Calculations on CaAs2O6 in P-31m with HSE06 yield a calculated band gap E_g of 5.71 eV. With HSE06, we obtain for PtCs2As2 in Cmcm a calculated band gap E_g of 1.53 eV. With DD-RSH-CAM, we obtain for Li2MgCl4 in Cmmm a calculated band gap E_g of 9.34 eV. With HSE06, we obtain for HgTlNaF6 in I4mm a calculated band gap E_g of 1.81 eV. Calculations on RbMoO6As in Fddd with DD-r2SCANH with spin-orbit coupling yield a calculated band gap E_g of 5.89 eV. Calculations on LuKO2 in R-3m with HSE06 yield a calculated band gap E_g of 5.44 eV. With HSE06, we obtain for CaBeO2 in I-42d a calculated band gap E_g of 6.72 eV. Calculations on TcTlO4Cl2 in I-4 with r2SCAN+rVV10 yield a calculated band gap E_g of 2.42 eV. Experiment gives AlLa3 (Pm-3m) a band gap of 0 eV (a metal, no gap). Calculations on AlLa3 in Pm-3m with PBE yield a calculated band gap E_g of 0.00 eV. Calculations on Li2SeO4 in I-42d with GW (G₀W₀@r2SCAN) yield a calculated band gap E_g of 7.81 eV. Calculations on BaCsSb in Pnma with r2SCAN+rVV10 yield a calculated band gap E_g of 1.63 eV. As measured, YBiO3 (defective fluorite-type cubic, Fm-3m) has a smallest direct gap of 3.6 eV (film, spectroscopic ellipsometry and optical transmission). Calculations on YBiO3 in P4/nmm with r2SCAN+D4 yield a calculated band gap E_g of 0.49 eV. With r2SCAN, we obtain for BeTl2SiO4 in R3 a calculated band gap E_g of 3.20 eV. With HSE06, we obtain for YCsS2 in R-3m a calculated band gap E_g of 3.10 eV. With vdW-DF3-opt2, we obtain for IrBa2I2 in R-3m a calculated band gap E_g of 0.00 eV. Calculations on Hf2PON in P3m1 with HSE06 yield a calculated band gap E_g of 1.01 eV. As measured, Sc2ZnS4 (Fd-3m) has an optical gap of 2.1 eV (spinel, optical absorption). With HSE06, we obtain for Sc2ZnS4 thiospinel a calculated band gap E_g of 1.57 eV. Calculations on AlGaCu2Mg2 in Cmcm with r2SCAN yield a calculated band gap E_g of 0.00 eV. With HSE06, we obtain for K3AsSe4 in R3c a calculated band gap E_g of 2.07 eV. Calculations on zinc aluminum telluride in I-4 with HSE06+D3 yield a calculated band gap E_g of 2.29 eV. Calculations on Li3AgO2 in Ibam with DD-r2SCANH with spin-orbit coupling yield a calculated band gap E_g of 3.64 eV. With PBE0, we obtain for LiBiZrF8 in I-4 a calculated band gap E_g of 8.11 eV. With HSE06, we obtain for ThGeTe in I4/mmm a calculated band gap E_g of 0.00 eV. With GW (G₀W₀@HSE06), we obtain for Ag3NbTe4 in P-43m (start: HSE06) a calculated band gap E_g of 1.94 eV. With r2SCAN, we obtain for BaIrB in P63/mmc a calculated band gap E_g of 0.00 eV. With r2SCAN+rVV10, we obtain for Zn3K2O4 in C2/c a calculated band gap E_g of 1.98 eV. With r2SCAN+rVV10, we obtain for Zn(OH)2 in Cmc21 a calculated band gap E_g of 2.83 eV. With r2SCAN, we obtain for TlAsSe2 in P21 a calculated band gap E_g of 1.50 eV. Calculations on RhKAsF in P4/mmm with r2SCAN yield a calculated band gap E_g of 0.00 eV. With r2SCAN, we obtain for indium tellurate in P321 a calculated band gap E_g of 2.05 eV. With r2SCAN, we obtain for ZnCs2O2 in Ibam a calculated band gap E_g of 2.58 eV. With HSE06, we obtain for V2InK3O8 in P-3m1 a calculated band gap E_g of 5.08 eV.